Compound & Space group & System & experiment & Theory & Remark & Result \\
\hline
LiCu$_{3}$TiTe$_{4}$ & P-43m, #215 & - & band gap 1.34 eV (powder, diffuse reflectance) & HSE06 & - & calculated lowest direct bandgap 2.08 eV; calculated fundamental gap including spin–orbit effects 1.65 eV \\
AgTaWO$_{6}$ & R3, #146 & - & - & HSE06 & - & calculated lowest direct bandgap 3.21 eV \\
Mg2Ru5B4 & Pbam & (100) surface & - & r²SCAN & - & surface formation energy 2.14 J/m^2 \\
Ce$_{3}$GeTe$_{2}$ & C2/m, #12 & (001) face & - & r²SCAN & - & r2SCAN E$_{ads}$(NH$_{3}$, molecular) -1.09 eV \\
ZrCd7Sn8Sb8As8 & P1 & - & - & r2SCAN+rVV10 & - & density ρ 5.65 g cm⁻³; ΔE vs. competing phases 97 meV atom⁻¹; cohesive energy E$_{c}$ 2.90 eV per atom; electronic DOS g(E$_{F}$) 0.07 per eV per atom \\
ZnMn$_{2}$S$_{4}$ & Fd-3m, #227 & - & - & r²SCAN & - & formation energy from the elements -0.90 eV per atom \\
Ba$_{2}$Sn$_{3}$S$_{8}$ & C2/m, #12 & - & - & DD-r2SCANH with spin-orbit coupling & - & calculated bandgap energy 2.37 eV \\
Ni$_{2}$FeSbO$_{6}$ & R3, #146 & - & - & r2SCAN+U (on a learned potential's structures, which DFT didn't relax again where its forces were small, with any size correction from that potential's own relaxations) & here with no correction for the supercell's size & O vacancy migration barrier along the lowest-energy path 1.38 eV \\
ZnGa$_{2}$GeAs$_{4}$ & I-42m, #121 & - & - & HSE06 & - & calculated bandgap energy 1.27 eV \\
MgSnP2 & I-42d & - & - & r2SCAN+rVV10 & - & V/N 24.8 Å³ per atom \\
Zr$_{2}$MnFe$_{3}$ & R-3m, #166 & (01-12) face & - & r²SCAN & - & surface formation energy 2.41 J/m^2 \\
BiTaO$_{4}$ (bismuth tantalate) & P-1, #2 & S$_{i}$ center & - & r2SCAN, against HSE06's band edges & - & donor level below the CBM 2.12 eV; E$_{A}$ − E$_{V}$ 2.05 eV; depth of the defect's deepest level from the nearer band edge 2.05 eV \\